Computed values

At the r2SCAN+rVV10 level, Ba3CrU2S9 in #164 shows a magnetic moment of 0.40 μB/atom.
According to r2SCAN, Ag7Zn2Al2 in #44 has an interband ε2 (0.5 eV) of 79, an interband ε2 (0.75 eV) of 39, an interband ε2 (1 eV) of 35, an interband ε2 (1.25 eV) of 31, an interband ε2 (1.5 eV) of 21 and an interband ε2 (2 eV) of 12.
At the r2SCAN level, Sc2Pd5Sn in Pbam shows an electrons per atom (filled shells, Sc 3d) of 1.7, a band centre from the Fermi level (filled shells, Sc 3d) of -3.32 eV, an electrons per atom (filled shells, Pd 4d) of 9.3, a band centre from the Fermi level (filled shells, Pd 4d) of -3.69 eV, an electrons per atom (filled shells, Sn 5s) of 1.4 and a band centre from the Fermi level (filled shells, Sn 5s) of -8.50 eV.
Experimentally, Tm2S3 (Ia-3) has a volume of 24.35 Å³/atom (diffraction). According to r2SCAN, Tm2S3 in Ia-3 has a volume of 24.3 Å³/atom.